Computed values

Compound	Symmetry	Case	Theory	Remark	Computed direct band gap [eV]	measured
Ba3Cr2O8	R-3m	-	HSEsol	-	2.07	-
o-SiP	-	-	r²SCANh	-	2.27	band gap = 1.71 eV
BeSO4	I-4, No. 82	-	revTPSS	-	7.45	-
Cr2S3O12	R-3, No. 148	-	HSEsol	-	4.86	-
TlCl	Pm-3m, No. 221	-	HSE06+D3	D3 may have made this false	2.73	smallest direct gap = 3.41 eV (CsCl structure, 4.2 K, X6+ to X6-)
SnBa2CsS4Cl	P21/c, No. 14	-	B3LYP	-	3.88	-
ZnS2	Pa-3	on the r2SCAN structure	an optimally tuned hybrid with spin-orbit coupling	-	3.09	-
Nb2K4S11	Pca21, No. 29	on the r2SCAN+rVV10 structure	mBJ	-	1.92	-
Tl2Te	C2/c	-	revPBE+D3	-	0.52	-
alpha-CsCl	-	on the r2SCAN+rVV10 structure	r²SCANh	-	6.60	band gap = 8.3 eV
zircon-type YPO4	-	on the r2SCAN structure	HLE17	-	6.81	optical gap = 8.55 eV (powder, 7 K, exciton peak in VUV luminescence excitation spectrum)
HgBa2S5	Pnma, No. 62	-	r²SCAN+rVV10, corrected for spin-orbit coupling	-	1.89	-